DFT results

Crystal & Symmetry & Method & Remark & Formation enthalpy [eV per atom] & expt. \\
\hline
RuHfC & P-62m, hexagonal & MS0 & - & -0.3 & - \\
Al₃AsSb₂ & P-4m2, tetragonal & optB88-vdW & doubtful: it includes the strain energy of another functional's geometry & -0.3 & - \\
Ba4Cd2BiAsSb2 & Pm & AM05 & doubtful: it includes the strain energy of another functional's geometry & -0.8 & - \\
HfZnO₃ & R-3, rhombohedral & GGA-PBEsol & doubtful: two programs disagree under PBEsol & -2.6 & - \\
ZrSnSSe₃ & P3m1, trigonal & DFT-LDA & doubtful: it includes the strain energy of another functional's geometry & -0.9 & - \\
GaZnMn₂Ge₂ & Cmcm, orthorhombic & vdW-DF-cx & doubtful: it includes the strain energy of another functional's geometry & -0.1 & - \\
CsPtH2 & Cmcm & HSE & - & -0.4 & - \\
CdNaRbTe₂ & I-4m2, tetragonal & GGA-PBEsol & - & -0.8 & - \\
Hg₃Zn₃La₂Si₂ & C2, monoclinic & SOGGA & - & -0.5 & - \\
SnZn₂Pb₄Te₇ & R3m, rhombohedral & MACE-MPA-0 (machine-learned potential) & - & -0.3 & - \\
Hf2MoPd & P4/mmm & DFT-LDA & - & -0.5 & - \\
Ca₄AsBiO & I4mm, tetragonal & GGA-PBEsol & - & -1.7 & - \\
Al₂Co₂Ge & P-3m1, trigonal & MACE-MPA-0 (machine-learned potential) & - & -0.4 & - \\
SnAu₄SiS₆ & Cm, monoclinic & r²SCAN & - & -0.3 & - \\
SnGeSi₄ & Imm2, orthorhombic & r²SCAN & - & 0.1 & - \\
Ga₂AgRh₃ & P2/m, monoclinic & HSE & - & -0.6 & - \\
Pb₄AtI₇ & Cm, monoclinic & rVV10 & - & -1.0 & - \\
Al₂WTi₃ & P4/mmm, tetragonal & GGA-PBEsol & - & -0.3 & - \\
Co₃Hf₅ & P4/mmm, tetragonal & r²SCAN & - & -0.3 & - \\
Ga₅InNPAs₄ & Pmm2, orthorhombic & MACE-MPA-0 (machine-learned potential) & - & -0.3 & - \\
Al₂Cu₂Pt & Cm, monoclinic & mBEEF & - & -0.6 & - \\
Al₃Pt₂ & I4/mmm, tetragonal & RPA@PBEsol & doubtful: it includes the strain energy of another functional's geometry & -0.8 & Al3Pt2 (P-3m1): formation enthalpy -475 kJ/mol, or -0.9846 eV/atom (quoted from the de Boer and Pretorius compilations) \\
Hg₃MgSeTe₃ & R3m, rhombohedral & r²SCAN & - & -0.4 & - \\
LiLaAg2P2 & P-3m1 & MACE-MPA-0 (machine-learned potential) & - & -0.7 & - \\
Al₂CuNiRu₂Ti₂ & P-4m2, tetragonal & HSE & - & -0.7 & - \\
GaInZrY & P4mm, tetragonal & OFR2 & - & -0.5 & - \\
ZnCd₄Mg₂S₇ & R3m, rhombohedral & GGA-PBEsol & - & -0.9 & - \\
AlNiMnTi & F-43m, cubic & PET-OMat-S (machine-learned potential) & - & -0.4 & - \\
GaAu₂CaGe & I4mm, tetragonal & SG4 & - & -0.5 & - \\
CuGeAsSe & R3m, rhombohedral & r2SCAN+rVV10 & - & -0.2 & - \\
Bi₃HfHgLa & P2₁/m, monoclinic & MACE-MPA-0 (machine-learned potential) & - & -0.4 & - \\
Sn₂ZrS₄Se₂ & Cm, monoclinic & SCAN & doubtful: it includes the strain energy of another functional's geometry & -0.8 & - \\